Calculated properties

PbCs2Se3 in C2/m by MS2 → theoretical smallest direct gap 1.408 eV
Na2HCl in R-3m, (0001)-plane biaxial strain: +3% by GW (G0W0@PBE) → theoretical smallest direct gap 6.438 eV
Al4GaYN6 in Cm, (100)-plane biaxial strain: +1.5% by HSE06@PBE → theoretical smallest direct gap 4.059 eV
Pb2Bi2Se5 in P-3m1 by HSE06@PBE → theoretical smallest direct gap 0.787 eV
InGa4AlP6 in R3, +2% biaxial strain in the (0001) plane by DFT-LDA → theoretical smallest direct gap 0.848 eV
WSSe in R3m by PBE0@PBE → theoretical smallest direct gap 3.028 eV; vs experimental value: WSSe (alloy, P63/mmc): optical gap 1.77 eV (1 layer, micro-photoluminescence peak)
BST50 in Cm by WC → theoretical smallest direct gap 2.612 eV; vs experimental value: BaSrTi2O6 (alloy, Pm-3m): smallest direct gap 3.96 eV (film, optical transmittance)
Li3Ag2F5 in Immm, +0.8% biaxial strain in the (001) plane by r2SCAN meta-GGA → theoretical smallest direct gap 1.746 eV
Al3GaIn2N6 in Cm by HSE06@PBE → theoretical smallest direct gap 2.821 eV
Cu3PS2Se2 in C2, +4.5% [100]/[010] shear strain by HSE06+D4 → theoretical smallest direct gap 1.478 eV
Al3Ga2YN6 in P3m1, (11-20)-plane biaxial strain: +3% by HSE06@PBE → theoretical smallest direct gap 2.817 eV
ZnSnS2 in P-6m2 by r2SCAN meta-GGA → theoretical smallest direct gap 1.558 eV
CuPt-type In0.5Ga0.5As, -1.5% biaxial strain in (0001), no Poisson relaxation by r2SCAN+rVV10 → theoretical smallest direct gap 0.206 eV; vs experimental value: In0.5Ga0.5As (alloy, F-43m): band gap 0.72 eV (polycrystal, 300 K, direct, n = 5e16 to 2.5e18 cm-3, photoconductivity)
ordered Sc0.5Al0.5N in P3m1, at 20 GPa by GW (G0W0@PBEsol) → theoretical smallest direct gap 3.430 eV
dilead molybdate in C2/m by optB88-vdW → theoretical smallest direct gap 2.954 eV
Ga2In2SSe3 in P3m1, (0001)-plane biaxial strain: -2.4% by PBE+D3(BJ) → theoretical smallest direct gap 1.019 eV
AlInO3 in P6_3/mmc, at 6 GPa by GW (G0W0@PBE) → theoretical smallest direct gap 4.439 eV
orthorhombic bismuth fluoride by AM05 → theoretical smallest direct gap 5.204 eV
tungsten disulphide in P6_3/mmc, (0001)-plane biaxial strain: -2.4% by PBE0@PBE → theoretical smallest direct gap 3.582 eV; vs experimental value: WS2 (P63/mmc): smallest direct gap 1.97 eV (roughly, as the A exciton's energy, at an unstated temperature, by spectroscopic ellipsometry, on exfoliated multilayer flakes)
Y4S5O in Cm by HSE06@PBE → theoretical smallest direct gap 3.292 eV
Al4Te2SeS in P3m1, with the lattice vectors of Ga4Te2SeS by GW (G0W0@PBE) → theoretical smallest direct gap 1.693 eV
rock salt lead(II) telluride in Fm-3m by WC → theoretical smallest direct gap 0.729 eV; vs experimental value: smallest direct gap 0.32 eV (rocksalt, 300 K)
MgZn2O3 in P3m1 by HSE06@PBE → theoretical smallest direct gap 3.154 eV; vs experimental value: MgZn2O3 (alloy, P63mc): band gap 3.99 eV (film, optical transmission)
HfLi8O6 in R-3 by SCAN → theoretical smallest direct gap 6.308 eV